Calculated properties

- zirconium titanium nickel arsenide ZrTi₂Ni₃As [P1], no spin: DFT (r2SCAN) E_f -0.58 eV atom⁻¹
- ZnGe2MoO8 [P2]: DFT (r2SCAN) E_f -1.82 eV atom⁻¹
- TiV2O6 [P42/m]: r2SCAN+U E_f -2.73 eV atom⁻¹
- yttrium tin telluride Y₂Sn₂Te [Amm2]: DFT (r2SCAN) E_f -0.78 eV atom⁻¹
- SrSnC [Ama2]: DFT (r2SCAN) E_f -0.51 eV atom⁻¹
- forsterite (magnesium orthosilicate) [Pnma]: hybrid DFT (HSE06) E_f -2.93 eV atom⁻¹; vs measured: formation enthalpy = -508.2 kcal/mol (olivine, 298 K)
- nickel gold selenide Ni₂Au₂Se₅ [Pm]: r2SCAN+rVV10 E_f -0.11 eV atom⁻¹
- copper(II) chromate (CuCrO₄) [Cmcm]: r2SCAN+U E_f -1.36 eV atom⁻¹
- indium telluride InTe₂ [Pmma]: r2SCAN+rVV10 E_f -0.34 eV atom⁻¹
- hafnium copper arsenide Hf₅CuAs₃ [P6₃/mcm]: DFT (r2SCAN) E_f -0.76 eV atom⁻¹
- AlHTe [Pnma]: r2SCAN+rVV10 E_f -0.30 eV atom⁻¹
- titanium vanadium oxide TiVO₄ [Amm2]: r2SCAN+U E_f -2.86 eV atom⁻¹
- Mn-Cu-Be-Al compound Mn₂CuBe₇Al₂ [R-3m]: DFT (r2SCAN) E_f -0.18 eV atom⁻¹
- molybdenum gallium silicide MoGa₂Si [C2/c]: DFT (r2SCAN) E_f -0.16 eV atom⁻¹
- MnVSe₃F [Cm]: r2SCAN+rVV10 E_f -1.31 eV atom⁻¹
- erbium aluminum nitride Er₂Al₃N₅ [Cmc2₁]: DFT (r2SCAN) E_f -1.65 eV atom⁻¹
- sodium iron germanide NaFeGe [Pmmn]: DFT (r2SCAN) E_f -0.03 eV atom⁻¹
- La3CuO5 [P21/c]: DFT (r2SCAN) E_f -3.16 eV atom⁻¹
- CuTiO₂(TeO₃) [P2₁/c]: r2SCAN+rVV10 E_f -1.86 eV atom⁻¹
- NiZr2O5 [P-1]: r2SCAN+U E_f -3.15 eV atom⁻¹
- La2Yb2Te5 [Pnma]: r2SCAN+rVV10 E_f -1.80 eV atom⁻¹
- Ni2Pd7Sb [P4/nmm]: DFT (r2SCAN) E_f -0.14 eV atom⁻¹
- barium hydride (BaH₂) [P6₃/mmc]: DFT (r2SCAN) E_f -0.62 eV atom⁻¹; vs measured: BaH2 (Pnma): formation enthalpy = -178.7 kJ/mol, or -0.6174 eV/atom (298 K, standard enthalpy quoted from the National Bureau of Standards tables)
- CaLa2Fe3Ru3Si6 [I-4m2]: DFT (r2SCAN) E_f -0.64 eV atom⁻¹
- actinium niobium oxide AcNbO₄ [P2/c]: DFT (r2SCAN) E_f -3.40 eV atom⁻¹
- Ba₂Sr₂MnFeTaWO₁₂ [P-4]: DFT (r2SCAN) E_f -2.85 eV atom⁻¹
- TaCo4Ge4 [P21]: DFT (r2SCAN) E_f -0.15 eV atom⁻¹
- Na₂Cd₂OTe₂ [I4/mmm]: DFT (PBEsol) E_f -0.79 eV atom⁻¹
- Cu₂BeGeSe₄ [I-4]: r2SCAN+rVV10 E_f -0.45 eV atom⁻¹
- titanium nickel phosphide Ti₂Ni₄P₃ [P2₁/m]: r2SCAN+rVV10 E_f -0.93 eV atom⁻¹
- Tm-Pt compound TmPt₅ [F-43m]: DFT (r2SCAN) E_f -0.68 eV atom⁻¹
- AgCo2InTe6 [P21]: r2SCAN+rVV10 E_f -0.13 eV atom⁻¹